At the DFT (PBEsol) level, a (100) slab of PuOF (P4/nmm) (5.9 Å film) (remark: doubtful) shows a density of states within about 0.2 eV of the Fermi energy of 1.536 states/eV per atom and a spin polarisation near the Fermi level of 100 %.
According to r²SCAN+D3(BJ), a sheet of ZrICl (C2/m) (2 layers) has a calculated band gap of 0.73 eV.
At the r²SCAN+rVV10 level, SrAu2In (R-3m) shows a density of states within about 0.4 eV of the Fermi energy of 0.436 states/eV per atom.
According to HSE06 hybrid DFT, a (11-20) slab of MgPbSnSe3 (P3m1) (8.3 Å film) has an ionization energy of 5.17 eV.
According to HISS, Cd6S5Se (P2/m) has a calculated largest spacing between adjacent energy levels near the Fermi level of 1.246 eV and a calculated HOMO-LUMO gap of 1.246 eV.
At the r²SCAN-L level, a (010) slab of Cu2SnS3 (Imm2) (22.8 Å film) (remark: doubtful: it includes the strain energy of another functional's geometry) shows a surface energy per unit area of 0.33 J/m2.
According to r2SCAN meta-GGA, hcp Ni has a V/N of 10.6 Å^3/atom. Experiment gives Ni (Fm-3m) a volume of 10.94 Å³/atom (293 K, diffraction).
According to rVV10, L12 Pt3Sn (Pm-3m) has a density of states within about 0.4 eV of the Fermi energy of 0.343 states/eV per atom.
At the DFT (PBEsol) level, a neutral missing Pd atom (site 5 of 5) in PtPd12In3 (P4/mmm) (32-atom cell, from the pure elements) shows an energy of formation of 1.22 eV.
According to r2SCAN meta-GGA, LiSr4B3N6 (Im-3m) has a V/N of 14.8 Å^3/atom. In experiments on it, the volume is 14.80 Å³/atom (diffraction).
According to vdW-DF-cx, SrLaIr (P3m1) has a density of states within about 0.4 eV of the Fermi energy of 0.507 states/eV per atom.
At the r2SCAN meta-GGA level, a neutral Zn-on-Te antisite in Y6ZnTe2 (P-62m) (27-atom cell) shows a mean outward displacement of first-shell atoms from the defect site of -0.059 Å and a largest displacement magnitude among host-lattice atoms of 0.167 Å.
At the r²SCAN+D4 level, As substituting for P (site 3 of 5) in InGa3AlP5 (Imm2) (4% As) shows a calculated largest spacing between adjacent energy levels near the Fermi level of 1.681 eV and a calculated HOMO-LUMO gap of 1.681 eV.
According to DD-r²SCANH, substitutional Pb on the Sn site in MgTl2SnTe4 (I-42m) (1 in 4) has a calculated largest spacing between adjacent energy levels near the Fermi level of 0.894 eV and a calculated HOMO-LUMO gap of 0.894 eV.
At the optB86b-vdW level, a (100) slab of CaHf2Ir2 (I4/mmm) (6.6 Å film) (remark: doubtful: it includes the strain energy of another functional's geometry) shows a surface energy per unit area of 1.83 J/m2.
At the r2SCAN meta-GGA level, a neutral missing Ta atom (6-fold site) in Ti3Ta3C4Si2 (P-3m1) (48-atom cell, from the pure elements) shows an energy of formation of 5.74 eV.